Within DFT (LDA), AlGaSb<sub>2</sub> (Cm) (+1.6% axial strain along [001] at fixed cross-section) is found to have a strain energy per atom of 1.977 meV/atom and a uniaxial normal stress (compression negative) of 1.445 GPa.

Within DFT-r2SCAN, WMo (Ama2) is found to have a mean atomic volume of 16.1 Å³/atom.

CoTiO3 (R-3) was studied in DFT-PBE, where its mean atomic volume equals 10.4 Å³/atom. When it is measured, the volume is 10.31 Å³/atom (diffraction).

Within PET-OMat-S (machine-learned potential), AlLiSe2 (No. 160) is found to have a G<sub>VRH</sub> of 16.09 GPa, a VRH Young's modulus of 41.26 GPa, an elastic constant C<sub>11</sub> of 70.06 GPa, an elastic constant C<sub>12</sub> of 28.37 GPa, an elastic constant C<sub>13</sub> of 13.39 GPa and an elastic constant C<sub>33</sub> of 45.27 GPa.

Within DFT-PBEsol, GeN<sub>4</sub>Sn<sub>2</sub> (P2<sub>1</sub>/m) (under +1.8% shear between [100] and [010]) (remark: without LO-TO splitting) is found to have a top zone-centre optical mode of 833 cm⁻¹.

V6GaPb (Pm-3) was studied in PET-OMat-S (machine-learned potential), where its polycrystalline longitudinal sound velocity equals 4.490 km/s, its polycrystalline transverse sound velocity equals 1.507 km/s and its θ<sub>D</sub> from the mean sound velocity equals 207.6 K.

ZrSiS (P4/nmm) (+1.6% uniaxial strain along [100]) was studied in DFT-PBEsol, where its softest optical mode frequency at q = 0 (negative if unstable) equals 129.0 cm⁻¹.

Within PBE0, CdI2-type HfS<sub>2</sub> (under biaxial strain of -1% in the (0001) plane) is found to have a calculated bandgap energy of 2.28 eV. Experimentally, unstrained HfS2 (1T octahedral layered, P-3m1) has a band gap of 1.96 eV.

NbSe<sub>3</sub>TeW (P3m1) was studied in rev-vdW-DF2, where its a-axis length equals 3.435 Å, its c equals 13.11 Å, its calculated density equals 7.947 g/cc, its average nearest-neighbor distance ⟨d<sub>NN</sub>⟩ equals 2.610 Å, its shortest Te nearest-neighbour distance equals 2.733 Å and its maximum distance from Te to its first-shell neighbors equals 2.733 Å.

Within MACE-MPA-0+D3(BJ) (machine-learned potential), MgSe<sub>2</sub>Zn (P3m1) (P3m1-ordered, unlike-pair fraction 12%) is found to have an E<sub>rel</sub> (reference: P3m1 ordering, 25% unlike pairs) of -3.150 meV/atom.

BiNa<sub>2</sub>O<sub>6</sub>Sb (R3) (under biaxial strain of +1% in the (0001) plane) was studied in DFT-PBE, where its mean atomic volume equals 14.6 Å³/atom.

CdMgO<sub>4</sub>Zn<sub>2</sub> (P3m1) (under biaxial strain of +1.5% in the (0001) plane) was studied in MACE-MPA-0 (machine-learned potential), where its strain energy per atom equals 2.801 meV/atom and its mean in-plane stress (negative in compression) equals 2.189 GPa.

hexagonal Na<sub>3</sub>P (P6<sub>3</sub>/mmc) was studied in HSE06@PBE, where its calculated lowest direct bandgap equals 1.153 eV.

Within MACE-MPA-0 (machine-learned potential), Cu<sub>7</sub>InO<sub>4</sub> (C2/m) is found to have a softest optical mode frequency at q = 0 (negative if unstable) of 36.90 cm⁻¹.

HfZrN2 (Amm2) was studied in DFT-PBE, where its mean atomic volume equals 12.0 Å³/atom.

Within MACE-MPA-0 (machine-learned potential), CsPbI2Br perovskite (P4/mmm) is found to have a total energy with respect to the Pmmm structure of -28.51 meV/atom.

CdSc<sub>2</sub>Te<sub>4</sub> (I-4) (ε_[001] = -3%, uniaxial) was studied in DFT-r2SCAN, where its CBM effective mass equals 0.57 mₑ.

Nb3TaCo12 (P4/mmm) was studied in PET-OMat-S (machine-learned potential), where its softest optical mode frequency at q = 0 (negative if unstable) equals 124.4 cm⁻¹.

AuInSb<sub>2</sub> (P-4m2) was studied in PET-MAD-S 1.6 (machine-learned potential) (remark: doubtful: it relaxed to a cell whose proportions differ from the given one's by over 8%), where its softest optical mode frequency at q = 0 (negative if unstable) equals 39.34 cm⁻¹.

Al<sub>3</sub>Cu<sub>2</sub>Ni (P4/mmm) was studied in DFT-PBE, where its electronic DOS in a window of about ±0.2 eV centered on the Fermi energy equals 0.214 states/eV per atom.

Within HSE06@PBE, cubic double perovskite MoO<sub>6</sub>Sr<sub>2</sub>Zn (under biaxial strain of -3% in the (110) plane) is found to have a calculated bandgap energy of 3.89 eV. Experimentally, unstrained MoO6Sr2Zn (I4/m) has a band gap of 2.7 eV (powder, diffuse reflectance).

Within DFT-PBEsol, Fe5Si3 (P63/mcm) is found to have an a-axis length of 6.617 Å, a c of 4.622 Å, a calculated density of 6.886 g/cc, an average nearest-neighbor distance ⟨d<sub>NN</sub>⟩ of 2.289 Å, a shortest Si nearest-neighbour distance of 2.282 Å and a maximum distance from Si to its first-shell neighbors of 2.694 Å. As measured, it has a = 6.76, c = 4.736 Å (hexagonal P6_3/mcm, 298 K, zero-pressure value of quadratic fit to compression data, ADXRD in DAC) and a density of 6.46 g/cm³ (Mn5Si3 type).

half-Heusler BiPtY was studied in DFT-PBE, where its bulk modulus B equals 88 GPa.

Cs2RbCl3 (I4/mmm) was studied in SevenNet-l3i5 (machine-learned potential), where its elastic constant C<sub>44</sub> equals 1.33 GPa.